First-principles data

PBEsol run on STeZn2 in P3m1, uniaxial ε_[11-20] = +3%, ε_⊥ = 0 (remark: without LO-TO splitting) finished: maximum zone-center phonon frequency (no LO-TO splitting) = 315 cm-1
r2SCAN run on BaC2 in C2/m, on the lattice of CaC2 (remark: doubtful: a control may not isolate what it is meant to, or may not be quite as described; without LO-TO splitting) finished: maximum zone-center phonon frequency (no LO-TO splitting) = 1996 cm-1 [observed: unstrained BaC2 (I4/mmm): highest zone-centre phonon 1831 cm⁻¹ (powder, Raman)]
r2SCAN run on Na4CuI5 in Immm (remark: without LO-TO splitting) finished: maximum zone-center phonon frequency (no LO-TO splitting) = 176 cm-1
PET-MAD-S 1.6 (machine-learned potential) run on Al2As2InP in I-4m2 (remark: without LO-TO splitting) finished: maximum zone-center phonon frequency (no LO-TO splitting) = 403 cm-1
HSE06 run on K2Se4TlV in I-42m, -1% [001] uniaxial strain (remark: without LO-TO splitting) finished: maximum zone-center phonon frequency (no LO-TO splitting) = 382 cm-1
PET-OMat-S (machine-learned potential) run on GeMgN2 in I-42d, pressure: 3 GPa (remark: without LO-TO splitting) finished: maximum zone-center phonon frequency (no LO-TO splitting) = 726 cm-1
PBEsol run on C4NbSiV2 in P3m1 (remark: without LO-TO splitting) finished: maximum zone-center phonon frequency (no LO-TO splitting) = 740 cm-1
PET-OMat-S (machine-learned potential) run on AgHf2Pd3 in P4mm, uniaxial ε_[001] = +1%, ε_⊥ = 0 (remark: without LO-TO splitting) finished: maximum zone-center phonon frequency (no LO-TO splitting) = 173 cm-1
MACE-MPA-0 (machine-learned potential) run on AlMg3Y4 in P4/mmm (remark: without LO-TO splitting) finished: maximum zone-center phonon frequency (no LO-TO splitting) = 215 cm-1
r2SCAN run on Cu2GeSSe2 in Imm2 (remark: without LO-TO splitting) finished: maximum zone-center phonon frequency (no LO-TO splitting) = 291 cm-1
PBEsol run on GePb5Sn2 in R3m (remark: without LO-TO splitting) finished: maximum zone-center phonon frequency (no LO-TO splitting) = 181 cm-1
PBEsol run on AlBGa2Sb4 in P-42m (remark: without LO-TO splitting) finished: maximum zone-center phonon frequency (no LO-TO splitting) = 481 cm-1
HSE06 run on AsCdNTh in R-3m, +1.5% [11-20] uniaxial strain (remark: without LO-TO splitting) finished: maximum zone-center phonon frequency (no LO-TO splitting) = 557 cm-1
HSEsol run on AgCl4Cu3 in I-42m (remark: without LO-TO splitting) finished: maximum zone-center phonon frequency (no LO-TO splitting) = 245 cm-1
r2SCAN+D3(BJ) run on W3SnS7Se in P3m1 (remark: without LO-TO splitting) finished: maximum zone-center phonon frequency (no LO-TO splitting) = 421 cm-1
HISS run on MgRuAl in Pmmm (remark: without LO-TO splitting) finished: maximum zone-center phonon frequency (no LO-TO splitting) = 404 cm-1
PBEsol run on MgHg2Zn3S6 in P3m1, at 1 GPa (remark: without LO-TO splitting) finished: maximum zone-center phonon frequency (no LO-TO splitting) = 388 cm-1
PBEsol run on FeIr2Rh in I-4m2, pressure: 2 GPa (remark: without LO-TO splitting) finished: maximum zone-center phonon frequency (no LO-TO splitting) = 223 cm-1
PBEsol run on AlBaGaSe4 in Ama2, -1.5% [001] uniaxial strain (remark: without LO-TO splitting) finished: maximum zone-center phonon frequency (no LO-TO splitting) = 388 cm-1
r2SCAN run on CaO6PbSrZr in R3, uniaxial ε_[1-100] = +1.6%, ε_⊥ = 0 (remark: without LO-TO splitting) finished: maximum zone-center phonon frequency (no LO-TO splitting) = 694 cm-1
r2SCAN run on HgO6RuSr2 in C2/m, using the Sr2RuZnO6 cell parameters (remark: without LO-TO splitting) finished: maximum zone-center phonon frequency (no LO-TO splitting) = 729 cm-1
optB88-vdW run on CdF4In2 in I4/mmm (remark: without LO-TO splitting) finished: maximum zone-center phonon frequency (no LO-TO splitting) = 351 cm-1
HSE06 run on LaPdSi2Zn in I-4m2 (remark: without LO-TO splitting) finished: maximum zone-center phonon frequency (no LO-TO splitting) = 401 cm-1
r2SCAN run on CuInO3SSr2 in P4/nmm, (001)-plane biaxial strain: -0.8% (remark: without LO-TO splitting) finished: maximum zone-center phonon frequency (no LO-TO splitting) = 678 cm-1